DFT results

1. NaNbO3 in #221: DFT-PBEsol cell volume per atom 12.3 A^3/atom; vs measured: volume 12.24 Å³/atom (diffraction)